Simulation summary

We ran PET-MAD-S 1.6 (machine-learned potential) on HfTiGe2 (Pmma) (-3.6% uniaxial strain along [001], other dimensions held) and found that its strain-induced change in total energy is 10.12 meV per atom and its uniaxial stress σ (positive in tension) is -5.274 GPa.
We ran PET-OMat-S (machine-learned potential) on FeCo3PtNi3 (P4mm) (under uniaxial strain of +1% in the [001] direction) and found that its strain-induced change in total energy is 0.522 meV per atom and its uniaxial stress σ (positive in tension) is 1.431 GPa.
When sphalerite-type cadmium selenide is calculated with Stillinger-Weber (force field), the volume is 27.7 Å³ per atom. In the lab, CdSe (P63mc) shows a volume of 28.05 Å³/atom (diffraction).
When rock salt hafnium mononitride is calculated with r2SCAN+SOC (remark: without LO-TO splitting), the highest phonon wavenumber at q = 0 (without LO–TO splitting) is 492 cm^-1.
When cubic lead titanium oxide (Pm-3m) is calculated with MACE-MPA-0 (machine-learned potential), the Hill shear modulus is 89.13 GPa, the Hill Young's modulus EH is 228.8 GPa, the single-crystal elastic constant C11 is 285.6 GPa, the single-crystal elastic constant C12 is 121.3 GPa and the single-crystal elastic constant C44 is 94.10 GPa. Experimentally, it has a C11 of 234 GPa (cubic paraelectric, 783 K) and a C44 of 62 GPa (cubic paraelectric, 783 K). Experimentally, PbTiO3 (P4mm) has a Young's modulus of 81 GPa (298 K).
We ran GGA-PBE on Pd2Ag3 (P4/mmm) and found that its theoretical band gap Eg is 0.00 eV.
We ran GGA-PBE on CrAu4Ag (Cmc21) and found that its volume is 17.9 Å³ per atom.
We ran RPBE on zinc-blende GaAs (F-43m) (+0.75% biaxial strain in the (001) plane) and found that its volume is 24.9 Å³ per atom. Experiment gives unstrained GaAs (F-43m) a volume of 22.59 Å³/atom (diffraction).
When a 2D slab of lead dichloride (+1% uniaxial strain along the shortest lattice vector) is calculated with GGA-PBE, the theoretical band gap Eg is 2.99 eV.
When ReCoCuPb (F-43m) is calculated with GGA-PBEsol, the volume is 14.6 Å³ per atom.
We ran revPBE+D3 on ordered Cd0.75Zn0.25Te0.5Se0.5 (Cmm2) and found that its hole conductivity effective mass (directional harmonic mean) is 0.194 m₀.
We ran GGA-PBEsol on SnSi7 (P3m1) and found that its volume is 21.6 Å³ per atom.
When La2LuAl3O9 (Cmmm) (pressurized to 5 GPa) is calculated with PET-MAD-S 1.6 (machine-learned potential), the volume is 10.2 Å³ per atom.
When Si3CO8 (P1) is calculated with GGA-PBEsol, the ΔHf is -2.35 eV/atom.
When CoAlO3 (R-3) (pressurized to 3 GPa) is calculated with GGA-PBEsol, the cell parameter a is 4.769 Å, the lattice parameter c is 12.80 Å, the D_calc is 5.293 g/cm^3, the average nearest-neighbor distance is 1.856 Å, the shortest bond length from Co to its first coordination sphere is 1.895 Å and the longest Co–neighbour distance in the first coordination sphere is 1.901 Å.
When Ba3ZrTi2O9 (P4mm) (+2.4% axial strain along [100] at fixed cross-section) is calculated with GGA-PBEsol (remark: doubtful), the hole conductivity effective mass (directional harmonic mean) is 1.305 m₀.
We ran r²SCAN on ordered Ge0.75Sn0.25 (P-4m2) and found that its volume is 25.8 Å³ per atom.
We ran GGA-PBE on a 2D slab of cupric fluoride (biaxial strain ε∥ = -1.2%) and found that its E_vac − E_VBM is 7.68 eV.
When theta-aluminium oxide (C2/m) (+2% isotropic strain within the (001) plane) is calculated with HSE06@PBE, the theoretical band gap Eg is 6.23 eV. In experiments on unstrained Al2O3 (θ, C2/m), the band gap is 7.4 eV.
We ran PBE+D4 on a 2D slab of AgGaSSe (lattice fixed to that of InGaSSe) and found that its mean density of states in a window of roughly ±0.2 eV centred on EF is 0.623 states/eV per atom.
When SrNi5 (P6/mmm) is calculated with r2SCAN+rVV10 (remark: doubtful: it includes the strain energy of another functional's geometry), the ΔHf is 0.02 eV/atom.
We ran GGA-PBEsol on Cu5As (R32) and found that its ΔHf is 0.03 eV/atom.
We ran DFT-LDA on CaLuNH2 (P-6m2) (remark: doubtful: it includes the strain energy of another functional's geometry) and found that its ΔHf is -0.50 eV/atom.
When CdIn2GeO6 (P-6m2) is calculated with GGA-PBEsol, the ΔHf is -1.37 eV/atom.
We ran SevenNet-0 (machine-learned potential) on Zr2CSn MAX phase and found that its volume is 18.3 Å³ per atom.
When BiNbTe4 (P-6m2) is calculated with GGA-PBE, the mean density of states in a window of roughly ±0.2 eV centred on EF is 0.847 states/eV per atom.
We ran GGA-PBEsol on Pb3CdSe2Te2 (R3m) and found that its cell parameter a is 4.362 Å, its lattice parameter c is 42.47 Å, its D_calc is 8.166 g/cm^3, its average nearest-neighbor distance is 3.026 Å, its shortest bond length from Se to its first coordination sphere is 2.902 Å and its longest Se–neighbour distance in the first coordination sphere is 3.067 Å.
We ran PBE0@PBE on ordered Hf0.5Zr0.5Cl4 (P2) and found that its theoretical Eg^dir is 6.002 eV.
When wurtzite InAs (P63mc) is calculated with GFN1-xTB (tight binding), the single-crystal elastic constant C44 is 11.31 GPa, the Poisson's ratio νH in the Hill approximation is 0.373, the hardness (Vickers, empirical estimate) is 2.217 GPa, the longitudinal wave speed cL in a polycrystal is 3.600 km s⁻¹, the transverse wave speed cT in a polycrystalline solid is 1.619 km s⁻¹ and the ΘD (elastic) is 178.8 K. Measurements on InAs (F-43m) find a Poisson's ratio of 0.282 (isotropic average of measured elastic constants), a Knoop hardness of 4.22 GPa, a longitudinal speed of sound of 4.28 km/s, a transverse speed of sound of 2.35 km/s and a Debye temperature of 249 K (bulk value).
When ilmenite-type manganese metagermanate ((0001)-plane biaxial strain: +2.4%, cell clamped out of plane) is calculated with GGA-PBEsol, the average nearest-neighbor distance is 1.951 Å, the shortest bond length from Ge to its first coordination sphere is 1.915 Å and the longest Ge–neighbour distance in the first coordination sphere is 1.975 Å.
We ran PBE+D3 on ordered SnS1.5Se0.5 (Ima2) (+1% isotropic strain within the (001) plane) and found that its electron band mass is 0.38 m₀.
We ran GW (G0W0@PBE) on HfSiC2 (P3m1) and found that its theoretical Eg^dir is 1.300 eV.